GGA-PBEsol run on stannite-type ZnCu2GeS4 finished: enthalpy of formation = -0.49 eV atom⁻¹
r2SCAN+D3(BJ) run on Bi3Al3KCs2H3 [R3] finished: atomic volume = 28.5 Å³ per atom
N12 run on Zn2AuCa2 [Immm] finished: atomic volume = 22.3 Å³ per atom
HSE run on Al3AsSb2 [P3m1], 0.5 GPa finished: computed minimum direct energy gap = 1.131 eV
GGA-PBEsol run on Sn2CGe [P6_3mc], under biaxial strain of -2.4% in the (10-10) plane (remark: without LO-TO splitting) finished: highest-frequency Γ mode without LO–TO splitting = 560 cm-1
r²SCAN run on Ca4CdAs [P4/mmm] finished: c-axis resistivity–mean free path product = 88.68 10⁻¹⁶ Ω m²
r2SCAN+D3(BJ)-ATM run on InScO3 [Pna2_1] finished: ω_max(Γ) of the simulation cell = 636.4 cm-1
GGA-PBEsol run on ZnAgCdPt [P4mm], same cell size and shape as PtAuAgZn finished: computed VBM–CBM gap = 0.00 eV
MACE-MPA-0 (machine-learned potential) run on InCuTe2 [R3m] finished: atomic volume = 31.2 Å³ per atom; vs experiment: InCuTe2 (I-42d): volume = 29.33 Å³/atom (diffraction)
MACE-MPA-0 (machine-learned potential) run on Mo2Hf3TiC3 [P3m1] finished: atomic volume = 14.1 Å³ per atom
r²SCAN run on Ga7P2As2Sb3 [R3m], same cell size and shape as In7P2As2Sb3 (remark: without LO-TO splitting) finished: highest-frequency Γ mode without LO–TO splitting = 273 cm-1
GGA-PBEsol run on Cs2SnCl4IBr [I4mm] finished: isotropic aggregate VP = 2.175 km/s, aggregate shear-wave velocity VS = 1.223 km/s, Debye temperature from elastic wave velocities = 125.2 K
MS-B86bl run on Zn2Pd2SrBa [P-3m1] (remark: doubtful) finished: density of states N(E) averaged over approximately EF ± 0.2 eV = 0.475 states/eV per atom
vdW-DF-cx run on SrPd5 [P6/mmm] finished: enthalpy of formation = -0.34 eV atom⁻¹
DD-r2SCANH run on Sc2AlF9 [P-3m1], -2.4% biaxial strain in the (0001) plane finished: computed minimum direct energy gap = 13.51 eV
GGA-PBEsol run on NiRu5 [P-6m2] finished: density of states N(E) averaged over approximately EF ± 0.2 eV = 0.967 states/eV per atom, G_VRH = 175.4 GPa, Young's modulus (Voigt–Reuss–Hill average) = 444.9 GPa, elastic stiffness c11 = 572.2 GPa, elastic stiffness c12 = 203.9 GPa, elastic stiffness c13 = 181.3 GPa
HSE run on L10 CuAu [P4/mmm], under uniaxial strain of +1% in the [110] direction finished: atomic volume = 14.8 Å³ per atom; vs experiment: unstrained CuAu (P4/mmm): volume = 14.39 Å³/atom (diffraction)
GFN1-xTB (tight binding) run on SnSi5 [Imm2] finished: bulk modulus = 84 GPa
LAK run on RhIr2Fe [I-4m2], 2 GPa finished: net magnetization = 0.95 Bohr magnetons per atom
GGA-PBEsol run on Mg2NaCsP2 [P4mm] finished: Debye temperature from elastic wave velocities = 241.7 K
HSE run on Sr2Y2AgAuSe2Te4 [Amm2] finished: enthalpy of formation = -1.49 eV atom⁻¹
PET-OMat-S (machine-learned potential) run on CuZn2 [P4/nmm], under biaxial strain of -1.2% in the (001) plane finished: minimum optical phonon frequency ω_min at the Γ point (imaginary modes negative) = 62.00 cm-1
HSE run on ZnNiPdLa [R3m] finished: density of states N(E) averaged over approximately EF ± 0.2 eV = 0.405 states/eV per atom, mean carrier speed at the Fermi energy = 5.007 10⁵ m/s
r²SCAN run on CaAu2InS4 [I-42m] finished: atomic volume = 21.8 Å³ per atom
r²SCAN run on TiCaF6 [Fm-3m], under uniaxial strain of +1% in the [110] direction finished: calculated density = 2.392 g/cm^3, average nearest-neighbor distance = 1.918 Å, distance from fluorine to the closest atom in its first coordination shell = 1.870 Å, maximum first-shell bond length around fluorine = 1.871 Å, avg. transverse strain εT = -0.412 %
LDA run on TiGeO4 [I4_1/a] (remark: without LO-TO splitting) finished: highest-frequency Γ mode without LO–TO splitting = 805 cm-1
GGA-PBEsol run on HgBe3Te4 [P-43m], under biaxial strain of -3% in the (110) plane (remark: doubtful) finished: static k value = 11.5
GGA-PBEsol run on Bi2BaO6 [P-31m] finished: elastic stiffness c33 = 79.62 GPa, elastic stiffness c44 = 29.69 GPa, Poisson's ratio (Voigt–Reuss–Hill average) = 0.320, isotropic aggregate VP = 4.091 km/s, aggregate shear-wave velocity VS = 2.107 km/s, Debye temperature from elastic wave velocities = 271.4 K
LDA (VWN) run on PbZr2O2 [I4/mmm] finished: density of states N(E) averaged over approximately EF ± 0.4 eV = 0.483 states/eV per atom
MACE-MPA-0 (machine-learned potential) run on HgBeS2 [Cm] finished: minimum optical phonon frequency ω_min at the Γ point (imaginary modes negative) = 25.77 cm-1
HSE06+BSE run on BaSiCl6 [Fm-3m] finished: binding energy E_bind of the lowest momentum-direct exciton = 1.738 eV, refractive index at 589 nm including excitonic effects = 1.789
PET-OMAD-S (machine-learned potential) run on tetrarooseveltite (BiAsO4) finished: bulk modulus = 132 GPa